Computed values

MACE-MPA-0+D3(BJ) (machine-learned potential) predicts that MgZn5O6 [Cm] (-2.25% biaxial strain in the (001) plane) has a volume of 12 Å³/atom.
DFT (PBEsol) gives NiSi2 (nickel disilicide) [Fm-3m] a volume of 13 Å³/atom. In the lab, it shows a volume of 13.17 Å³/atom (diffraction).
PET-MAD-S 1.6 (machine-learned potential) gives HfGeSi4N8 [R3m] a volume of 9 Å³/atom.
MACE-MPA-0 (machine-learned potential) predicts that Hf2Au3Ga3 [Amm2] (uniaxial [001] strain of -0.8%) has a volume of 18 Å³/atom.
DFT (PBE) predicts that ordered In0.75Ga0.25Sb [P-43m] has a volume of 35 Å³/atom.
PET-OMat-S (machine-learned potential) gives InGa4AlN6 [Cm] (+2% biaxial strain in the (010) plane) a volume of 13 Å³/atom.
PBEsol+SOC gives D022 VAl3 [I4/mmm] a volume of 14 Å³/atom.
DFT-LDA gives MgSb2 [I4/mmm] a volume of 24 Å³/atom.